Computed values

V2AlC MAX phase [P6_3/mmc, hexagonal], -1% [11-20] uniaxial strain by PBEsol => volume 11.6 Å³/atom
L21 NbRu2Al, +0.8% [001] uniaxial strain by HSE06 => volume 14.4 Å³/atom [measured: unstrained NbRu2Al (Fm-3m): volume 14.43 Å³/atom (diffraction)]
Sr3Zn3BiAs2H3 [R3, rhombohedral], at 10 GPa by PBEsol+U => volume 16.4 Å³/atom
SnGe2Si5 [Pmm2] by LDA => volume 22.1 Å³/atom
PtAu3 [C2/m], -2.4% biaxial strain in the (001) plane by EAM (force field) => volume 17.2 Å³/atom
Sb2S3 [P2_1/c, monoclinic], -0.8% (010) biaxial strain by r2SCAN+D3(BJ) => volume 25.8 Å³/atom [measured: unstrained Sb2S3 (Pnma): volume 24.41 Å³/atom (diffraction)]
SnGe5Se5Te [P3m1, trigonal], at 1 GPa by r2SCAN+SOC => volume 24.4 Å³/atom
HfMg [P4/nmm, tetragonal] by AM05 => volume 22.0 Å³/atom
Ba2LaTaO6 [C2/m, monoclinic] by PBEsol => volume 15.8 Å³/atom
NH4At [Imm2, orthorhombic], -2% (001) biaxial strain by PET-MAD-S 1.6 (machine-learned potential) => volume 17.5 Å³/atom
MnCo2Ge [Fm-3m, cubic], at 7.5 GPa by PET-OMat-S (machine-learned potential) => volume 11.4 Å³/atom
Heusler ScNi2Sn [Fm-3m] by r2SCAN => volume 15.0 Å³/atom [measured: volume 15.10 Å³/atom (diffraction)]
Sn3PbTe4 [Pm-3m] by r2SCAN => volume 33.0 Å³/atom
TiNi4Au [F-43m, cubic] by r2SCAN+rVV10 => volume 12.1 Å³/atom
Ga4AsP3 [Amm2] by PET-OMat-S+D3(BJ) (machine-learned potential) => volume 22.0 Å³/atom
Ta3Mn [P4/mmm, tetragonal] by PET-OMAD-S (machine-learned potential) => volume 15.8 Å³/atom
Ba2ZnWSe6 [Fm-3m, cubic] by r2SCAN => volume 26.2 Å³/atom
Cd3HgZn2Te6 [Cm, monoclinic], +3% (100) biaxial strain by PBEsol => volume 32.6 Å³/atom
ZrIr2Pt [P4/mmm, tetragonal] by BEEF-vdW => volume 16.1 Å³/atom
Mo4SnPb3O16 [R3, rhombohedral] by PBEsol => volume 16.2 Å³/atom
HfSeH2 [R3m, rhombohedral], -0.75% (0001) biaxial strain by BLYP => volume 12.5 Å³/atom
ScRhNi2 [P4/mmm, tetragonal] by HSE06 (remark: doubtful: it relaxed to a cell whose proportions differ from the given one's by over 8%) => volume 13.9 Å³/atom
Nb6Pt3CuNi2 [C2/m, monoclinic], at 10 GPa by PET-OMAD-S (machine-learned potential) => volume 14.3 Å³/atom
KRbNaBiF6 [F-43m, cubic] by TM => volume 17.6 Å³/atom